{"formula": "Rb2Cd2Si2O7", "sg": "P-31m", "xc": "r2SCAN", "mean atomic volume [Å³/atom]": 13.5}
{"formula": "Ba5In2Ga3Bi", "sg": "P-6m2", "xc": "r2SCAN", "mean atomic volume [Å³/atom]": 33.7}
{"formula": "YMnH8", "sg": "Fm-3m", "xc": "PBEsol", "mean atomic volume [Å³/atom]": 6.2}
{"formula": "BaPdAs2", "sg": "Cmcm", "xc": "r²SCAN+rVV10", "mean atomic volume [Å³/atom]": 26.2}
{"formula": "AlVB4", "sg": "Immm", "xc": "r2SCAN", "mean atomic volume [Å³/atom]": 8.1}
{"formula": "K2Ti2O5·2H2O", "sg": "C2/m", "xc": "r²SCAN+rVV10", "mean atomic volume [Å³/atom]": 11.8}
{"formula": "Ni3HgGaS2", "sg": "R-3m", "xc": "r2SCAN", "mean atomic volume [Å³/atom]": 15.4}
{"formula": "SnTl4Te3", "sg": "I4/mcm", "experiment": "volume 31.84 Å³/atom (diffraction)", "xc": "r²SCAN+rVV10", "mean atomic volume [Å³/atom]": 31.9}